DFT results

Ga₂AlBP₄ [Cm] by LAK -> electron effective mass 0.43 m_0
rhombohedral lanthanum aluminium oxide by MACE-MPA-0 (machine-learned potential) -> mean atomic volume 11.2 Å3/atom [measured: volume 10.85 Å³/atom (diffraction)]
In₆Sn [C2/m], -0.75% biaxial strain in the (001) plane by PBEsol -> unit-cell edge length a 22.31 Å, b-axis lattice constant 4.925 Å, c 3.258 Å, ρ_calc 7.512 g/cc, average nearest-neighbor distance 3.176 Å, minimum first-shell distance around Sn 3.216 Å
SnWO₅ [Pmn2₁], -1% biaxial strain in the (001) plane by SevenNet-0 (machine-learned potential) -> E_strain 2.692 meV atom⁻¹, mean in-plane stress σ∥ (positive = tensile) -2.989 GPa
SnTi₂O₆ [C222] by r2SCAN -> calculated Eg^dir 3.905 eV
Ge₃C [R3m] by LAK (remark: doubtful: it includes the strain energy of another functional's geometry) -> E_form 0.64 eV per atom
ScTaO₄ (scandium orthotantalate) [P4̄m2] by SevenNet-l3i5 (machine-learned potential) -> lowest optical phonon frequency at Γ (imaginary shown as negative) -147.0 cm^-1
MoSSe [P6₃mc], +0.8% biaxial strain in the (0001) plane by PBE0 -> calculated Eg^dir 2.812 eV
Zr₄CdAlC₂ [P6̄m2] by MACE-MPA-0 (machine-learned potential) -> B0 110 GPa
Pb₃ZrTi₂O₉ [Cm] by MACE-MPA-0+D3(BJ) (machine-learned potential) (remark: without LO-TO splitting) -> highest-frequency Γ mode without LO–TO splitting 795 cm^-1
ordered Mg₀.₆Cd₀.₄O [Immm] by PBE -> VRH shear modulus G 71.15 GPa, isotropic Young's modulus in the Voigt–Reuss–Hill (VRH) scheme 182.0 GPa
RuVO₃ [R3c] by PBE+rVV10L (remark: not the ground state; doubtful: it includes the strain energy of another functional's geometry) -> E_form -1.65 eV per atom